## Sn3SSe2 in P-3m1
SCAN results
remark: without LO-TO splitting
top zone-centre optical mode: 181 cm⁻¹

## NbHf in P21/m
PET-OMat-S (machine-learned potential) results
remark: without LO-TO splitting
top zone-centre optical mode: 174 cm⁻¹

## fcc Co, ε_[110] = -0.5%, uniaxial
EAM (force field) results
volume: 11.3 Å³/atom
lab value: unstrained Co (Fm-3m): volume = 11.17 Å³/atom (diffraction)

## In3Ni2 in P-3m1, pressure: 9 GPa
PET-OMat-S (machine-learned potential) results
volume: 16.8 Å³/atom
lab value: In3Ni2 (P-3m1) at ambient pressure: volume = 17.65 Å³/atom (diffraction)

## CuLaSrO4 in I4mm, -3% (001) biaxial strain
DFT-r2SCAN results
electronic density of states near the Fermi level (within about 0.2 eV): 0.321 states/eV per atom
strain energy Es: 15.30 meV per atom
average of the two in-plane principal stresses (tension taken as positive): -5.828 GPa

## FeCoMnNi in P4mm
DFT-PBE results
volume: 11.9 Å³/atom

## ScBi2FeO6 in R3
DFT (LDA) results
remark: not the ground state; doubtful
me*: 3.01 m_0

## Pb3F5I in Cmc21
DFT-PBEsol results
direction-averaged hole mass mh (harmonic mean): 1.548 m_0

## ordered MoS1.5Se0.5 in P-6m2
r2SCAN+rVV10 results
remark: doubtful: it includes the strain energy of another functional's geometry
formation enthalpy: -0.96 eV per atom

## MgCoO2 in Pmmm, on the lattice of CdCoO2
DFT-PBE results
magnetic moment per atom: 0.00 μB/atom

## ordered SnS0.75Se0.25 in Cmmm
PET-OMat-S (machine-learned potential) results
volume: 25.7 Å³/atom

## InBNP in Pmm2
PET-OMat-S (machine-learned potential) results
remark: doubtful: it includes the strain energy of another functional's geometry
formation enthalpy: 0.59 eV per atom